Q: What does PET-OMAD-S (machine-learned potential) give for niobium replacing scandium (Nb_Sc) (11-fold site) in Sc5Ga2Si (#69) (1 out of 20)?
A: The substitution energy is 0.66 eV.

Task: estimate the rev-vdW-DF2 result for cadmium replacing hafnium (Cd_Hf) in rock-salt hafnium mononitride (Cd doping level: 6.25%).
Answer: density of states N(E) averaged over approximately EF ± 0.4 eV 0.277 states/eV per atom

Task: estimate the AK13 result for RuAgF6 (P-31c).
Answer: largest local magnetic moment (spin contribution) 2.169 μ_B

Task: estimate the r2SCAN+SOC result for neutral antisite copper on the silver sublattice (Cu_Ag) in Ti3AgCu4 (#25) (32-atom supercell, referenced to the pure elements) (remark: doubtful: it includes the strain energy of another functional's geometry).
Answer: energy of formation -0.34 eV

Q: What does SevenNet-0 (machine-learned potential) give for potassium hexafluoroplatinate(V) (#148)?
A: The formation energy is -1.72 eV atom⁻¹.

Q: What does PET-OMat-S (machine-learned potential) give for BaIrPtGa2 (#129)?
A: The c44 is 35.52 GPa, the ν_VRH is 0.322, the longitudinal wave velocity of the polycrystalline aggregate is 3.407 km s⁻¹, the vt (polycrystal) is 1.747 km s⁻¹ and the Debye temperature (elastic) is 210.2 K.

Q: What does HSEsol give for a neutral Hf vacancy (site 3 of 3) in Hf5ZrN5 (C2/m) (33-atom cell)?
A: The density of states N(E) averaged over approximately EF ± 0.4 eV is 0.290 states/eV per atom.

Task: estimate the DFT-LDA result for a (110)-oriented surface of WIr (#123) (7.8 Å thin film).
Answer: density of states N(E) averaged over approximately EF ± 0.2 eV 0.991 states/eV per atom

Task: estimate the HSE result for the neutral silicon vacancy (V_Si) (9-fold site) in Zr3MoSi2 (#26) (24-atom supercell, referenced to the pure elements) (remark: doubtful: it includes the strain energy of another functional's geometry).
Answer: energy of formation 3.57 eV

Task: estimate the r²SCAN result for La2RuFeSi4 (#38) (remark: without LO-TO splitting).
Answer: ω_max(Γ) 444 cm-1

Q: What does r²SCAN give for a (100)-oriented surface of Ba2HfS2Se2 (#139) (4.9 Å thin film)?
A: The γ_surf is 0.46 J/m2.

Q: What does HSE give for a (0001) film of Y3Co2 (about 12 Å thick, with La for the outermost Y)?
A: The density of states N(E) averaged over approximately EF ± 0.2 eV is 0.480 states/eV per atom.

Q: What does r²SCAN give for the neutral nitrogen vacancy (V_N) (site 2 of 4) in ordered Ga1.5Al0.5NSb (#1) (32-atom supercell, referenced to the pure elements)?
A: The energy of formation is 1.80 eV.

Task: estimate the HSE result for cadmium replacing aluminum (Cd_Al) (7-fold site) in SrY2Ag2Al7 (#166) (1 out of 28) (remark: doubtful: it includes the strain energy of another functional's geometry).
Answer: substitution energy 0.51 eV

Task: estimate the GGA-PBEsol result for cadmium replacing magnesium (Cd_Mg) in MgScRh4 (#216) (1 out of 4).
Answer: density of states N(E) averaged over approximately EF ± 0.4 eV 0.901 states/eV per atom

Task: estimate the r²SCAN result for a (110)-oriented surface of AgMnBr3 (#12) (11.5 Å thin film).
Answer: electron affinity (EA) 3.92 eV

Task: estimate the HISS result for a 2D sheet of arsenic(III) selenide (#164) (2L).
Answer: effective mass of electrons 0.11 mₑ

Q: What does mBEEF give for a (100)-oriented surface of Sr3AsSb (#59) (7.1 Å thin film)?
A: The VBM depth below vacuum is 4.02 eV.

Q: What does vdW-DF3-opt1 give for a (110)-oriented surface of CaYCu2Ga4 (#38) (8.9 Å thin film) (remark: doubtful)?
A: The density of states N(E) averaged over approximately EF ± 0.2 eV is 0.414 states/eV per atom.

Task: estimate the r²SCAN result for Ti6Al7 (#166).
Answer: density of states N(E) averaged over approximately EF ± 0.4 eV 0.575 states/eV per atom

Task: estimate the r²SCAN result for a (001)-oriented surface of YbNi4As2 (#136) (7.4 Å thin film) (remark: doubtful).
Answer: density of states N(E) averaged over approximately EF ± 0.2 eV 1.356 states/eV per atom

Task: estimate the PET-OMAD-S (machine-learned potential) result for Ir2In5 (C2/c) (remark: without LO-TO splitting).
Answer: ω_max(Γ) 222 cm-1

Task: estimate the r²SCAN result for neutral interstitial boron (B_i) in Sc2HfB6 (#191) (27-atom supercell, referenced to the pure elements).
Answer: energy of formation 4.22 eV

Q: What does MACE-MPA-0 (machine-learned potential) give for NbRu2Al (#123)?
A: The volume per atom is 14.9 A^3/atom.
As measured, NbRu2Al (Fm-3m) has a volume of 14.43 Å³/atom (diffraction).

Task: estimate the GGA-PBEsol result for ordered Mo0.5W0.5O3 (#1) (remark: doubtful).
Answer: effective mass of electrons 0.74 mₑ

Q: What does RS-DDH give for the neutral titanium vacancy (V_Ti) (site 2 of 3) in rubidium hexatitanate (#12) (42 atoms/cell) (remark: doubtful)?
A: The computed max. energy gap near EF is 2.010 eV.

Q: What does r²SCAN give for TaMn2S6 (#12) (remark: doubtful: it includes the strain energy of another functional's geometry)?
A: The formation energy is -0.92 eV atom⁻¹.

Q: What does r²SCAN give for zinc replacing manganese (Zn_Mn) (next to 8 Mn) in trimanganese silicide (#225) (1 out of 24) (remark: doubtful: the cells may be in different spin or electronic states, so their differences needn't come from the stated change)?
A: The doped-site bond distance d_avg, averaged over the 8 nearest neighbours is 2.421 angstrom.

Q: What does HISS give for cadmium replacing copper (Cd_Cu) (site 3 of 3) in AgCu3Zn4 (#123) (1 out of 12)?
A: The density of states N(E) averaged over approximately EF ± 0.4 eV is 0.201 states/eV per atom.

Q: What does GGA-PBEsol give for manganese aluminum (#221)?
A: The density of states N(E) averaged over approximately EF ± 0.4 eV is 0.977 states/eV per atom, the spin polarization near the Fermi level is -76.58 % and the largest local magnetic moment (spin contribution) is 1.832 μ_B.
Experimentally, MnAl (τ, P4/mmm) has an ordered moment of 1.94 μB (for Mn).

Q: What does r²SCAN give for BeZnS2 (Pmn21)?
A: The volume per atom is 16.9 A^3/atom.

Q: What does r²SCAN give for ordered Cd0.25Hg0.5Zn0.25S (#121)?
A: The formation energy is -0.56 eV atom⁻¹.